Calculated properties

| compound | symmetry | case | functional | remark | result | measured |
|---|---|---|---|---|---|---|
| Ga4PAs3 | Amm2 | - | r2SCAN | - | aggregate shear-wave velocity V_S 3.154 km/s; Debye temperature from elastic constants 370.8 K | - |
| Sn4Ge3Si3 | Imm2 | -4.5% biaxial strain in the (001) plane | GFN1-xTB (tight binding) | - | volume 25.8 Å^3/atom | - |
| Nb7C2N5 | Immm, no. 71 | -1% biaxial strain in the (010) plane | SCAN+rVV10 | - | density of states within about 0.4 eV of the Fermi energy 0.413 states/eV per atom | - |
| LaPb | I41/amd, no. 141 | - | LDA (VWN) | - | calculated VBM–CBM gap 0.00 eV | - |
| InAl4N2As3 | R3m, no. 160 | on the lattice of InGa4N2As3 | r2SCAN | - | mean NN distance 2.220 Å; average distance from the Al site to the atoms in its nearest-neighbour shell 2.313 Å | - |
| Cu2SrGeS4 | I-42m, no. 121 | - | PET-OMat-S (machine-learned potential) | - | volume 20.9 Å^3/atom | Cu2SrGeS4 (P32): volume = 20.81 Å³/atom (diffraction) |
| C14H12Ag2F6N4O4 | P-1, no. 2 | - | rVV10 | doubtful | electron effective mass 5.14 m_0 | - |
| Be2Zn3Se5 | R3m, no. 160 | - | r2SCAN | - | unit cell dimension a 3.867 Å; c-axis lattice parameter 47.59 Å; density ρ 4.922 g/cm^3; mean NN distance 2.330 Å | - |